Simulation summary

Calculations on delta-AuSn (P6$_{3}$/mmc) (at 6 GPa) with r²SCAN yield a basal-plane resistivity due to electron-phonon scattering at room temperature of 9.943 μΩ cm, a phonon-limited resistivity along the c axis at room temperature of 13.12 μΩ cm, an electron-phonon coupling strength λ of 0.499 and an electronic mean free path ℓ at room temperature of 10.51 nm. When AuSn (P63/mmc) at ambient pressure is measured, the resistivity is 8 μΩ cm (298 K).
With r²SCAN, we obtain for NaCl-type scandium monoarsenide (-2% equibiaxial strain in (001)) a basal-plane resistivity due to electron-phonon scattering at room temperature of 14.26 μΩ cm, a phonon-limited resistivity along the c axis at room temperature of 16.91 μΩ cm, an electron-phonon coupling strength λ of 0.101 and an electronic mean free path ℓ at room temperature of 32.90 nm. As measured, unstrained ScAs (Fm-3m) has a resistivity of 219 μΩ cm (powder, 300 K, four-lead).
With GGA-PBEsol, we obtain for C$_{2}$MoNbTa (R3m) (with the lattice vectors of TaVMoC$_{2}$) a basal-plane resistivity due to electron-phonon scattering at room temperature of 18.41 μΩ cm, a phonon-limited resistivity along the c axis at room temperature of 12.56 μΩ cm, an electron-phonon coupling strength λ of 0.585 and an electronic mean free path ℓ at room temperature of 5.604 nm.
Calculations on hexagonal close-packed elemental magnesium (-3% equibiaxial strain in (0001)) with r²SCAN yield a basal-plane resistivity due to electron-phonon scattering at room temperature of 4.513 μΩ cm, a phonon-limited resistivity along the c axis at room temperature of 3.025 μΩ cm, an electron-phonon coupling strength λ of 0.214 and an electronic mean free path ℓ at room temperature of 29.21 nm. As measured, unstrained Mg (P63/mmc) has a resistivity of 3.78 μΩ cm (single crystal, along c, at normal temperature) and an electron–phonon coupling constant of 0.35 (recommended thermodynamic lambda). As measured, unstrained Mg (hexagonal, P63/mmc) has a resistivity of 4.5 μΩ cm (single crystal, in the basal plane, 298 K).
With GGA-PBEsol, we obtain for PtTe (P6$_{3}$/mmc) a basal-plane resistivity due to electron-phonon scattering at room temperature of 27.85 μΩ cm, a phonon-limited resistivity along the c axis at room temperature of 18.93 μΩ cm, an electron-phonon coupling strength λ of 0.971 and an electronic mean free path ℓ at room temperature of 3.767 nm.
Calculations on In$_{3}$Pt$_{2}$ (P$\bar{3}$m1) with GGA-PBEsol yield a basal-plane resistivity due to electron-phonon scattering at room temperature of 8.382 μΩ cm, a phonon-limited resistivity along the c axis at room temperature of 15.14 μΩ cm, an electron-phonon coupling strength λ of 0.222 and an electronic mean free path ℓ at room temperature of 19.03 nm.
With GGA-PBEsol, we obtain for Al$_{2}$Ti$_{3}$W$_{3}$ (R32) (remark: doubtful) a basal-plane resistivity due to electron-phonon scattering at room temperature of 161.8 μΩ cm, a phonon-limited resistivity along the c axis at room temperature of 173.4 μΩ cm, an electron-phonon coupling strength λ of 1.176 and an electronic mean free path ℓ at room temperature of 1.031 nm.
Calculations on fcc copper (uniaxially strained by +2% along [111]) with r²SCAN yield a basal-plane resistivity due to electron-phonon scattering at room temperature of 1.731 μΩ cm, a phonon-limited resistivity along the c axis at room temperature of 1.804 μΩ cm, an electron-phonon coupling strength λ of 0.128 and an electronic mean free path ℓ at room temperature of 38.98 nm. In experiments on unstrained Cu (Fm-3m), the resistivity is 1.69 μΩ cm (293 K, pure) and the electron–phonon coupling constant is 0.08 (femtosecond pump-probe reflectivity). In experiments on unstrained Cu (fcc, Fm-3m), the resistivity is 1.724 μΩ cm.
With GGA-PBEsol, we obtain for α-NiS (P63/mmc) (at 5 GPa) a basal-plane resistivity due to electron-phonon scattering at room temperature of 47.81 μΩ cm, a phonon-limited resistivity along the c axis at room temperature of 25.68 μΩ cm, an electron-phonon coupling strength λ of 0.724 and an electronic mean free path ℓ at room temperature of 3.333 nm.
With GGA-PBEsol, we obtain for YRu2Si2 (I4/mmm) (on the lattice of LaRu2Si2) a basal-plane resistivity due to electron-phonon scattering at room temperature of 22.82 μΩ cm, a phonon-limited resistivity along the c axis at room temperature of 13.50 μΩ cm, an electron-phonon coupling strength λ of 0.308 and an electronic mean free path ℓ at room temperature of 7.815 nm.
With r²SCAN, we obtain for hexagonal close-packed lutecium a basal-plane resistivity due to electron-phonon scattering at room temperature of 73.48 μΩ cm, a phonon-limited resistivity along the c axis at room temperature of 32.26 μΩ cm, an electron-phonon coupling strength λ of 0.659 and an electronic mean free path ℓ at room temperature of 2.266 nm. As measured, it has a resistivity of 76.6 μΩ cm (in the basal plane, 295 K, handbook value), a resistivity of 34.7 μΩ cm (single crystal, along c, 298 K) and an electron–phonon coupling constant of 0.31.
Calculations on kotulskite (palladium monotelluride) (P6$_{3}$/mmc) (-0.75% equibiaxial strain in (0001)) with GGA-PBEsol yield a basal-plane resistivity due to electron-phonon scattering at room temperature of 26.18 μΩ cm, a phonon-limited resistivity along the c axis at room temperature of 16.85 μΩ cm, an electron-phonon coupling strength λ of 0.637 and an electronic mean free path ℓ at room temperature of 5.597 nm. In the lab, unstrained PdTe (NiAs-type hexagonal, P63/mmc) shows a resistivity of 61.7 μΩ cm (single crystal, 300 K, four-probe resistivity). In the lab, unstrained PdTe (P63/mmc) shows an electron–phonon coupling constant of 0.7 (polycrystal, by McMillan's formula, McMillan formula from Tc and a Debye temperature of 200 K).